Simulation summary

In experiments on Al0.5In0.5N (alloy, wurtzite, P63mc), the optical gap is 2.56 eV (film, sputtered on sapphire, degenerate n-type 10^20-10^21 cm-3, Burstein-Moss shifted). InAlN₂ [P3m1, no. 156] was studied in r²SCAN, where its calculated energy band gap equals 1.0 eV.
Zr2SeTe3 [P-3m1] (P-3m1 order with 20% unlike pairs) was studied in DFT-LDA, where its calculated energy band gap equals 0.0 eV.
In the lab, unstrained Al4Zr2C5 (R3m) shows a volume of 11.86 Å³/atom (diffraction). Al₄Zr₂C₅ [R3̄m, no. 166] ((0001)-plane biaxial strain: +0.75%) was studied in PET-MAD-S 1.6 (machine-learned potential), where its atomic volume equals 12 A^3/atom.
WMoS₆ [P4/mmm, no. 123] was studied in PET-OMAD-S (machine-learned potential), where its compression modulus equals 95 GPa.
Within GGA-PBE, InGa₃Al₂N₆ [P3m1, no. 156] ((0001)-plane biaxial strain: +2.4%) is found to have a lattice strain perpendicular to the (0001) planes of -1.239 %.
BaPbO2S [P4/mmm] was studied in RPBE (remark: doubtful), where its DOS near E_F (about ±0.2 eV) equals 0.281 states/eV per atom.
ZrOSe [F4̄3m, no. 216] was studied in MACE-MPA-0 (machine-learned potential), where its lowest optical phonon frequency at Γ (imaginary shown as negative) equals -205.2 cm-1.
Within PBE+D3(BJ), AuBr [P4₂/ncm, no. 138] ((001)-plane biaxial strain: -1.6%) is found to have a calculated lowest direct bandgap of 1.442 eV.
Within HSE06@PBE, OsSnS [Pmn2₁, no. 31] is found to have a calculated lowest direct bandgap of 1.542 eV.
In the lab, unstrained Mg2SiO4 (Pnma) shows a volume of 10.34 Å³/atom (296 K, diffraction). Within r²SCAN, Mg₂SiO₄ [P3̄m1, no. 164] ([0001] axis strained uniaxially by +2%) is found to have an atomic volume of 10 A^3/atom.
Within optB88-vdW, A15 Zr₃Au ((110)-plane biaxial strain: -2%) is found to have a DOS near E_F (about ±0.2 eV) of 1.102 states/eV per atom.
Ir₂Ni₂SiGe₃ [Pm, no. 6] was studied in GGA-PBEsol, where its d_min(Ge–first shell) equals 2.363 Å and its longest Ge bond length in the first coordination shell equals 2.831 Å.